DFT results

Calculations on Cu2InAlO4 (P-3m1) (+1.5% biaxial strain in the (10-10) plane) with GGA-PBEsol yield a calculated lowest direct band-gap energy E_dir of 1.218 eV.

Calculations on orthorhombic potassium metatitanate (Immm) with GGA-PBEsol yield a Debye temperature from elastic constants of 520.5 K.

In experiments on unstrained SrTiO3 (Pm-3m), the band gap is 3.2 eV (bulk). With DFT-LDA, we obtain for cubic SrTiO3 (Pm-3m) (+1.6% biaxial strain in the (001) plane, other dimensions held) a calculated bandgap energy of 1.72 eV.

When ZnS (P63mc) is measured, the volume is 19.81 Å³/atom (4-layer polytype, diffraction). Calculations on 4H-zinc(II) sulfide (initial symmetry P63mc, configuration 2) with WC yield an atomic volume of 19.2 Å3/atom.

With LAK, we obtain for rhombohedral Mo2Si5C7 (R3m) (+2% equibiaxial strain in (0001)) an average DOS within approximately ±0.4 eV of the Fermi level of 0.245 states/eV per atom.

With PET-OMAD-S (machine-learned potential), we obtain for fluorite-type Al2Cu (-3% biaxial (001) strain at constant perpendicular cell length) an energy difference ΔE with respect to the unstrained lattice of 21.07 meV atom⁻¹ and a half-trace of the in-plane stress tensor (compression negative) of -7.666 GPa.

With PET-OMAD-S (machine-learned potential), we obtain for fluorite-type PtAl2 (Fm-3m) (on the lattice of PtGa2) (remark: without LO-TO splitting) a highest phonon wavenumber at q = 0 (without LO–TO splitting) of 289 cm-1.

Calculations on cubic Ca2LiGe (F-43m) with PET-OMAD-S (machine-learned potential) (remark: without LO-TO splitting) yield a highest phonon wavenumber at q = 0 (without LO–TO splitting) of 277 cm-1.

With r²SCAN, we obtain for tetragonal ordered Ga0.5Al0.5Sb (P-4m2) a lowest ω_opt(Γ) (< 0 if imaginary) of 64.71 cm-1.

Calculations on hexagonal Pd3Ir3GeSi2 (P-6) with rSCAN yield an average DOS within approximately ±0.2 eV of the Fermi level of 0.611 states/eV per atom.

Calculations on tetragonal ordered Hf0.5Ti0.5O2 (I-4m2) (-1% equibiaxial strain in (001)) with GGA-PBEsol (remark: without LO-TO splitting) yield a highest phonon wavenumber at q = 0 (without LO–TO splitting) of 706 cm-1.

Calculations on rhombohedral ordered Sc0.4Al0.2Ga0.4N (R3m) with r²SCAN yield an E_f of -1.21 eV per atom.

With PBE+D3(BJ), we obtain for MoSeTe (P-6m2) (+1.5% biaxial strain in the (0001) plane) a CBM effective mass of 0.68 m0.

Calculations on monoclinic Ag3AuV2O6 (Pc) with PBE+U yield a length of lattice vector a of 5.378 Å, a length of lattice vector b of 6.310 Å, a c-axis lattice parameter of 10.62 Å and a conventional unit cell angle β of 113.2 degrees.

With EAM (force field), we obtain for trigonal NiPd (P-3m1) (ε_[11-20] = -1%, uniaxial) an energy difference ΔE with respect to the unstrained lattice of 0.631 meV atom⁻¹ and a σ_uniaxial (tensile > 0) of -1.573 GPa.

Calculations on trigonal silicon dioxide (P3121) (+3.6% equibiaxial strain in (0001)) with GGA-PBEsol yield an energy difference ΔE with respect to the unstrained lattice of 7.350 meV atom⁻¹ and a half-trace of the in-plane stress tensor (compression negative) of 2.433 GPa.

With r²SCAN, we obtain for monoclinic Zr2TiPdSi4 (Pm) (ε_[001] = +1.5%, uniaxial) an atomic volume of 16.3 Å3/atom.

Calculations on a 2D sheet of HfSSe with HSE06@PBE yield an electron affinity of 4.59 eV.

With GGA-PBEsol, we obtain for a 2D sheet of PdNb2S6 a WF of 5.68 eV.

Calculations on tetragonal Fe4Co3Pd (P4/mmm) with GGA-PBE yield a theoretical density of 8.661 g/cc, a mean nearest-neighbour (NN) spacing of 2.485 Å, a length of lattice vector a of 3.947 Å, a c-axis lattice parameter of 6.235 Å and a mean bond length between the Pd site and its 8 nearest neighbours of 2.577 Å.

With MACE-MPA-0 (machine-learned potential), we obtain for monoclinic WTa5N6 (C2/m) an atomic volume of 10.7 Å3/atom.

Experiment gives unstrained LiO (P63/mmc) an optical gap of 3.0 eV (powder, 295 K, UV/Vis diffuse reflectance). With HSE06@PBE, we obtain for Föppl-structure lithium peroxide (+1.6% [11-20] uniaxial strain, lateral dimensions fixed) a calculated bandgap energy of 4.23 eV.

Calculations on trigonal AgLiClBr (P3m1) (+3% equibiaxial strain in (10-10)) with PBE+D3(BJ) yield a lowest ω_opt(Γ) (< 0 if imaginary) of 28.19 cm-1.

With GGA-PBE, we obtain for Mn3CoSi4 (R3) (-3% uniaxial strain along [0001], other dimensions held) (remark: doubtful) an energy difference ΔE with respect to the unstrained lattice of 13.32 meV atom⁻¹.

With HSE06@PBE, we obtain for BaPbO3 (Imma) a calculated lowest direct band-gap energy E_dir of 0.504 eV.

Calculations on tetragonal GeBiInTe4 (I-4m2) with rev-vdW-DF2 yield an average DOS within approximately ±0.2 eV of the Fermi level of 0.379 states/eV per atom.

With PET-MAD-S 1.6 (machine-learned potential), we obtain for GeGa4Te7 (P-3m1) (remark: doubtful: it includes the strain energy of another functional's geometry) an E_f of -0.20 eV per atom.

Calculations on orthorhombic HfTaTi2Si4 (Pmm2) (9 GPa) with MACE-MPA-0 (machine-learned potential) yield an atomic volume of 14.7 Å3/atom.

With DFT-LDA, we obtain for ScGe2SbTe5 (P3m1) (+1% uniaxial strain along [11-20]) (remark: doubtful: the k-points may have missed a band edge, or a crossing of bands) a CBM effective mass of 0.42 m0.

With GGA-PBEsol, we obtain for rhombohedral ordered In1.5Ga0.5O3 (R3) (+1.2% equibiaxial strain in (11-20)) a CBM effective mass of 0.16 m0.

With rev-vdW-DF2, we obtain for hexagonal Ga2PCl (P-6m2) a CBM effective mass of 0.76 m0.

With GGA-PBE, we obtain for orthorhombic Hf3SiO8 (Cmmm) (Pmmm-ordered) an atomic volume of 11.5 Å3/atom.